{"formula": "Ta3Al2C", "sg": "P4132", "case": "(001) face, 5.3 Å thick film", "xc": "r2SCAN+SOC", "calculated electronic band gap [eV]": 0.00}
{"formula": "BaYPt2P2", "sg": "P-3m1", "xc": "HSE12s", "calculated electronic band gap [eV]": 0.00}
{"formula": "Mo2Ru5", "sg": "R-3m", "xc": "DFT-LDA", "calculated electronic band gap [eV]": 0.00}
{"formula": "Ta2AuAl", "sg": "I4/mmm", "case": "(100) face, 7.8 Å thick film", "xc": "HSE", "calculated electronic band gap [eV]": 0.00}
{"formula": "Sr2ScO3F", "sg": "P4/nmm", "case": "(100) surface, 4.0 Å film", "xc": "HSE", "calculated electronic band gap [eV]": 4.42, "measured": "bulk Sr2ScO3F (K2MgF4-type layered perovskite, I4/mmm): band gap 5.38 eV (powder, diffuse reflectance spectroscopy)"}
{"formula": "Ba2ThS6", "sg": "P42/nmc", "xc": "r2SCAN-L", "calculated electronic band gap [eV]": 1.53, "measured": "band gap 2.46 eV (optical measurement)"}
{"formula": "Ca2YZn3", "case": "(110)-oriented slab, approx. thickness 8 Å, Mg instead of the outermost Ca", "xc": "r²SCAN", "calculated electronic band gap [eV]": 0.00}
{"formula": "ordered Sc0.6Ga0.4N", "sg": "Immm", "case": "(010) face, 4.4 Å thick film", "xc": "r2SCAN+D3(BJ)", "calculated electronic band gap [eV]": 1.62}
{"formula": "Ni5SnAs2", "sg": "Immm", "case": "(001) face, 5.6 Å thick film", "xc": "MS-PBEl", "calculated electronic band gap [eV]": 0.00}
{"formula": "ordered PtSe1.5Te0.5", "sg": "P21/m", "case": "2D slab, 2-layer", "xc": "DFT-LDA", "calculated electronic band gap [eV]": 0.00}
{"formula": "Au4In3Sb3", "sg": "P3m1", "case": "(11-20) surface, 9.1 Å film", "xc": "r²SCAN", "calculated electronic band gap [eV]": 0.00}
{"formula": "Ti2TaW2Mo4", "sg": "C2/m", "case": "(001) face, 13.4 Å thick film", "xc": "r²SCAN", "calculated electronic band gap [eV]": 0.00}